Calculated properties

Within SCAN, AlB3N2P2 (space group Imm2) is found to have a theoretical band gap of 1.16 eV.

Neutral lithium in an interstitial position in rhombohedral ZnSnO₃ (space group R32, rhombohedral) (40 atoms per supercell) was studied in GGA-PBE, where its theoretical largest spacing between adjacent energy levels near the Fermi level equals 1.207 eV and its theoretical energy gap between occupied and unoccupied states equals 0.000 eV. Experimentally, undoped ZnSnO3 (R-3) has an optical gap of 3.7 eV (at an unstated temperature, by optical absorption).

Within DFT-LDA, trigonal ReW₂O₉ (space group P-3m1, trigonal) is found to have a heat of formation of -2.30 eV/atom.

Within GGA-PBEsol, a sulfur atom occupying an arsenic lattice site (next to 2 Ge and 1 Si) in a sheet of Ge₃Si₃P₄As₂ (16.7% S-doped) (remark: doubtful: the k-mesh, or the interpolation on it, may be too coarse) is found to have a relative variation of the area per atom of 0.040 %.

The (010) facet of monoclinic Y₂Al₃SnSi (space group Cm, monoclinic) (thickness t = 8.2 Å) was studied in r2SCAN meta-GGA, where its work function φ equals 4.05 eV.

Within GGA-PBE, orthorhombic MgYRu (space group Cmcm, orthorhombic) (remark: doubtful: it includes the strain energy of another functional's geometry) is found to have a heat of formation of -0.06 eV/atom.

The (001) facet of orthorhombic WMo₂ (space group Cmcm, orthorhombic) (thickness t = 4.4 Å) was studied in r2SCAN meta-GGA, where its work function φ equals 4.51 eV.

orthorhombic Hf₂TiZrO₈ (space group Amm2, orthorhombic) was studied in GGA-PBEsol, where its cell volume per atom equals 10.7 A^3/atom.

Within GGA-PBEsol, monoclinic Mn₃Co₃S₂O₄ (space group C2/m, monoclinic) is found to have a cell volume per atom of 10.1 A^3/atom.

Within GGA-PBE, trigonal Au₃AgIn (space group P3m1, trigonal) is found to have a frequency of the lowest Γ-point optical mode (negative values denote imaginary frequencies) of 41.18 1/cm.

The (0001) facet of hexagonal Li₃Bi (space group P6₃/mmc, hexagonal) (thickness t = 8.5 Å) was studied in PBE+D3(BJ), where its E_vac − E_VBM equals 2.91 eV. When Li3Bi (Fm-3m) is measured, the ionisation energy is 3.6 eV (photoemissive threshold).

Within GGA-PBE, the (100) facet of tetragonal LaSbTe (space group P4/nmm, tetragonal) (thickness t = 4.4 Å) is found to have an electron affinity of 4.72 eV.